Compound, Symmetry, Theory, Remark, net magnetic moment μ [Bohr magnetons per atom], observed
BaZnSn₂Se₆, P1, HSEsol, -, 0.00, -
NaBeP, P6₃/mmc, r2SCANh, -, 0.00, -
double perovskite Dy₂CoTiO₆, -, r²SCAN, 4f moments left out, 0.00, -
LiScF₄, Cccm, r²SCAN, -, 0.00, -
pentahydrite (MgSO₄·5H₂O), -, r2SCAN+D3, -, 0.00, -
Zn3MnO4, P3m1, HSE06+D3, -, 0.00, -
LiYVO₄, Pnma, r2SCAN+U, -, 0.00, -
TmTaO4, P2/c, HSE, 4f moments left out, 0.00, -
C15 LaMg₂, Fd-3m, r²SCAN, -, 0.00, -
RbCuSe, P6₃/mmc, HSE, -, 0.00, -
Ba2Ni2O5, I41/amd, GGA-PBEsol, -, 0.00, -
CuMgGa₄S₈, P1, GGA-PBEsol, the magnetic order is undecided, 0.00, -
CsCaZnCl₅, C2/c, r2SCAN+rVV10, -, 0.00, -
Co₄NiRh, Amm2, r²SCAN, -, 1.48, -
YbPo₂, I4/mcm, r²SCAN, -, 0.00, -
Nb₃Mn₃C, I4₁md, r²SCAN, -, 0.32, -
V₃Co₂N, P4₁32, GGA-PBEsol, -, 0.36, -
CsI2Br, Pmn21, HSE, -, 0.00, -
Heusler MnCoGa₂, -, r²SCAN, -, 1.11, "saturation moment per atom = 0.335 μB (5 K, magnetometry)"
K4Hg3O4, P4/mmm, r2SCAN+rVV10, -, 0.00, -
SrZn₂, P4₃32, r²SCAN, -, 0.00, -
YCuOSe, P4/nmm, r²SCAN, -, 0.00, -
BiBO3, R-3c, optB86b-vdW, -, 0.00, -
jadeite (NaAlSi₂O₆), -, GGA-PBE, -, 0.00, -